PBE0 run on MgZnO2 (P3m1), neutral O vacancy (site 5 of 6), 48-atom cell finished: calculated widest gap near the Fermi level = 2.430 eV, calculated gap between filled and empty levels = 2.430 eV; vs measured: Mg0.5Zn0.5O (alloy): band gap 4.5 eV (film, metastable solid solution)
HSE06@PBE run on HfSnO4 (Cmmm), W substituting for Sn, under +1.6% of biaxial strain in the (100) plane ({110} on the underlying tetragonal axes), 1 in 4 finished: calculated widest gap near the Fermi level = 2.904 eV, calculated gap between filled and empty levels = 0.590 eV
PBE+D3(BJ) run on WMoS4 (tungsten molybdenum sulfide) (No. 187), -3% biaxial strain in the (0001) plane finished: calculated widest gap near the Fermi level = 0.897 eV, calculated gap between filled and empty levels = 0.897 eV; vs measured: unstrained WMoS4 (alloy, P63/mmc): band gap 1.4 eV (photoluminescence at ambient conditions)
rSCAN run on Ge1 In2 O7 Si1 (No. 8), neutral H interstitial, supercell of 33 atoms finished: calculated widest gap near the Fermi level = 2.752 eV, calculated gap between filled and empty levels = 0.000 eV
LDA run on MgCdZnS3 (magnesium cadmium zinc sulfide) (No. 156), neutral Mg antisite on the Zn site, supercell of 24 atoms (remark: doubtful) finished: calculated widest gap near the Fermi level = 1.634 eV
PBE0 run on ScPb2TaO6 (scandium lead tantalum oxide) (No. 38), neutral Pb vacancy, supercell of 30 atoms (remark: doubtful) finished: calculated widest gap near the Fermi level = 2.223 eV
PBEsol run on Sc3Al2N5 (scandium aluminum nitride) (No. 166), Ga substitutional on Al, 1 of 8 replaced finished: calculated widest gap near the Fermi level = 0.429 eV, calculated gap between filled and empty levels = 0.429 eV
HSE06+D3(BJ) run on wurtzite indium phosphide (No. 186), neutral In vacancy, supercell of 36 atoms finished: calculated widest gap near the Fermi level = 0.705 eV, calculated gap between filled and empty levels = 0.365 eV, largest spin moment on one atom = 0.271 μB; vs measured: InP (P63mc): band gap 1.42 eV (nanostructure, 300 K, photoluminescence)
vdW-DF-C09 run on CdSnF6 (cadmium tin fluoride) (No. 148) finished: calculated widest gap near the Fermi level = 3.630 eV, calculated gap between filled and empty levels = 3.630 eV
RPBE run on Ge1 Si1 (No. 10), Bi substitutional on Ge (next to 1 Ge and 3 Si), 1 of 12 replaced finished: calculated widest gap near the Fermi level = 0.261 eV, calculated gap between filled and empty levels = 0.000 eV; vs measured: Si0.5Ge0.5 (alloy, amorphous): optical gap 1.43 eV (film, hydrogenated a-Si,Ge:H, about 50 at.% Ge, magnetron sputtered, Tauc plot)
r²SCAN+D3(BJ) run on Cu2SO4 (Fddd), neutral S-on-Cu antisite, 28-atom cell finished: calculated widest gap near the Fermi level = 1.359 eV, calculated gap between filled and empty levels = 0.160 eV
PBE run on Ga2SeS, sheet finished: calculated widest gap near the Fermi level = 2.073 eV, calculated gap between filled and empty levels = 2.073 eV
HSE06 run on monoclinic hafnium oxide (No. 14), neutral O vacancy (3-fold site), supercell of 24 atoms finished: calculated widest gap near the Fermi level = 3.402 eV, calculated gap between filled and empty levels = 1.975 eV; vs measured: undoped HfO2 (monoclinic, P21/c): band gap 5.8 eV
r²SCANh run on beta-silicon nitride finished: calculated widest gap near the Fermi level = 5.775 eV, calculated gap between filled and empty levels = 5.775 eV; vs measured: Si3N4 (amorphous): band gap 5.0 eV (approximate value)
PBE run on MgCd2ZnO4 (magnesium cadmium zinc oxide) (No. 6) finished: calculated widest gap near the Fermi level = 0.538 eV, calculated gap between filled and empty levels = 0.538 eV
PBE run on delafossite CuInO2 (R-3m), neutral In vacancy, 28-atom cell finished: calculated widest gap near the Fermi level = 0.849 eV, calculated gap between filled and empty levels = 0.000 eV
r²SCAN run on Al2 As1 P1 (No. 156), +1.2% biaxial strain in the (0001) plane finished: calculated widest gap near the Fermi level = 2.051 eV, calculated gap between filled and empty levels = 2.051 eV
HSEsol run on Mg3Zn2O5 (magnesium zinc oxide) (No. 166) finished: calculated widest gap near the Fermi level = 4.161 eV, calculated gap between filled and empty levels = 4.161 eV
PBE run on Mg3 N1 P1 (No. 62), neutral P antisite on the N site, supercell of 40 atoms finished: calculated widest gap near the Fermi level = 1.331 eV, calculated gap between filled and empty levels = 1.331 eV
HSE06 run on dolomite-type BaB2TiO6 (R-3) finished: calculated widest gap near the Fermi level = 4.237 eV, calculated gap between filled and empty levels = 4.237 eV
HSE06@PBE run on Hf1 O8 Si1 Sn2 (No. 12), Ge substitutional on Sn, 1 of 6 replaced finished: calculated widest gap near the Fermi level = 3.915 eV, calculated gap between filled and empty levels = 3.915 eV
HSE06@PBE run on lithium thiogallate (LiGaS2) (No. 122) finished: calculated widest gap near the Fermi level = 3.838 eV, calculated gap between filled and empty levels = 3.838 eV; vs measured: LiGaS2 (Pna21): band gap 4.15 eV
HSE06@PBE run on GaAlN2 (gallium aluminum nitride) (No. 156), neutral interstitial Al, supercell of 36 atoms finished: calculated widest gap near the Fermi level = 1.610 eV, calculated gap between filled and empty levels = 0.976 eV, net spin moment of the cell = 1 μB, largest spin moment on one atom = 0.154 μB
rev-vdW-DF2 run on Al2 Ga2 Ge1 O8 (No. 12), Cl substitutional on O (next to 1 Ga and 2 Ge), 1 of 16 replaced finished: calculated widest gap near the Fermi level = 2.468 eV, calculated gap between filled and empty levels = 0.000 eV
PBEsol run on AlGaO3 (aluminum gallium oxide) (No. 155), neutral H interstitial, supercell of 40 atoms finished: calculated widest gap near the Fermi level = 3.887 eV, calculated gap between filled and empty levels = 0.000 eV; vs measured: AlGaO3 (alloy, R-3c): band gap 6.45 eV (film, XPS energy-loss onset)
HSE06+D3(BJ) run on Ge1 N8 Si4 Sn1 (No. 6) finished: calculated widest gap near the Fermi level = 4.082 eV, calculated gap between filled and empty levels = 4.082 eV
SCAN run on strontium pyrotantalate (Sr2Ta2O7) (No. 227), neutral Sr vacancy, supercell of 44 atoms finished: calculated widest gap near the Fermi level = 2.233 eV, calculated gap between filled and empty levels = 0.000 eV; vs measured: undoped Sr2Ta2O7 (Cmcm): band gap 4.6 eV
PBEsol run on SrAs2O6 (P-31m), Ge substituting for As, 1 in 6 finished: calculated widest gap near the Fermi level = 3.541 eV, calculated gap between filled and empty levels = 0.000 eV
LDA run on C1 Ge2 O2 (No. 119), N substitutional on O, ε_biaxial = -0.5%, strain plane (001) in the ordered-cell basis, doping level 1/10 finished: calculated widest gap near the Fermi level = 0.781 eV, calculated gap between filled and empty levels = 0.781 eV
HSE06 run on gallium selenide (GaSe), Sn substitutional on Ga in a sheet, 1 of 18 replaced finished: calculated widest gap near the Fermi level = 1.703 eV, calculated gap between filled and empty levels = 0.240 eV, net spin moment of the cell = 1 μB, largest spin moment on one atom = 0.142 μB
LDA run on Sc3InAlN5 (scandium indium aluminum nitride) (No. 160) finished: calculated widest gap near the Fermi level = 0.530 eV, calculated gap between filled and empty levels = 0.530 eV
PBEsol run on In2GaAlO6 (indium gallium aluminum oxide) (No. 1), neutral In vacancy (6-fold site), supercell of 30 atoms finished: calculated widest gap near the Fermi level = 1.480 eV, calculated gap between filled and empty levels = 0.000 eV